{"formula": "FeNbS4", "sg": "P-6m2", "xc": "rVV10", "V/N [Å^3/atom]": 18}
{"formula": "wurtzite CdS", "sg": "P63mc", "case": "+0.75% biaxial strain in the (0001) plane", "xc": "PBE", "min. optical phonon freq. at Γ (imag. as negative) [cm⁻¹]": 43.87}
{"formula": "tetragonal ordered Zr0.5Ti0.5O2", "sg": "P-4m2", "case": "at 2 GPa", "xc": "PBEsol", "remark": "doubtful", "electron effective mass [m₀]": 1.03}
{"formula": "CsFeS2", "sg": "Immm", "xc": "PBE", "a-axis lattice constant [Å]": 5.326, "b [Å]": 7.220, "cell length c [Å]": 12.47, "density [g/cm3]": 3.502, "mean distance to the closest neighbouring atom [Å]": 2.546, "minimum first-shell coordination distance d_min of Fe [Å]": 2.209, "observed": "a = 5.42, b = 7.13, c = 11.92 Å (diffraction, on the paper's own axes), density = 3.64 g/cm³ (X-ray density, X-ray diffraction)"}
{"formula": "Li2Ga", "sg": "P-62m", "xc": "PBEsol", "formation energy from the elements [eV atom⁻¹]": -0.2, "observed": "Li2Ga (Cmcm): formation enthalpy = -73.8 kJ/mol (by direct reaction calorimetry)"}
{"formula": "tetragonal ordered CdSe0.5Te0.5", "sg": "P-4m2", "case": "-1.6% biaxial strain in the (001) plane", "xc": "PBE+SOC", "min. optical phonon freq. at Γ (imag. as negative) [cm⁻¹]": 33.19}
{"formula": "rhombohedral Mg7SeTe6", "sg": "R-3m", "xc": "r2SCAN", "calculated VBM–CBM gap [eV]": 1.0}
{"formula": "NbWS4", "case": "atomically thin sheet, +4% biaxial strain in its plane", "xc": "PBEsol", "calculated VBM–CBM gap [eV]": 0.0}
{"formula": "face-centered cubic Nb", "xc": "ADP (force field)", "V/N [Å^3/atom]": 17, "observed": "Nb (Im-3m): volume = 18.56 Å³/atom (diffraction)"}
{"formula": "monoclinic ordered In0.2Ga0.6Al0.2N", "sg": "Cm", "case": "+3% uniaxial strain along [100], other dimensions held", "xc": "PBE", "electron effective mass [m₀]": 0.13}
{"formula": "tetragonal MgTiCo6C2", "sg": "P4/mmm", "case": "-2% uniaxial strain along [100]", "xc": "vdW-DF2", "remark": "doubtful: the average over energy may be far from the value at the Fermi level itself, and can even change the other way", "density of states within about 0.2 eV of the Fermi energy [states/eV per atom]": 0.435}
{"formula": "monoclinic TiPd3Si3Ge", "sg": "Pm", "xc": "PBE", "V/N [Å^3/atom]": 15}